Formula  Symmetry  Case  Functional  Remark  Result  measured
trigonal Ga2Mg2S5  P-3m1, #164  +2% biaxial strain in the (0001) plane  HSE06+D3  -  unit cell dimension a 3.760 Å; lattice parameter c 15.19 Å; crystallographic density D_x 3.111 g/cm³; mean nearest-neighbor separation 2.352 Å; minimum distance from Mg to its nearest neighbors 2.532 Å; longest Mg–X distance (X = first-shell neighbor) 2.634 Å  -
Cu2SiSe3  Cm  Cm order with 56% unlike pairs  DFT-PBEsol  doubtful: it relaxed to a cell whose proportions differ from the given one's by over 8%  calculated band gap E_g 0.00 eV  -
tetragonal Mo8Ta  I4/mmm, #139  -  DFT (r2SCAN)  -  cell volume per atom 15.9 Å3/atom  -
tetragonal Cu3SbSe4  I-42m, #121  -2.25% biaxial strain in the (110) plane  DFT (r2SCAN)  -  cell volume per atom 22.1 Å3/atom  unstrained Cu3SbSe4 (I-42m): volume 22.59 Å³/atom (diffraction)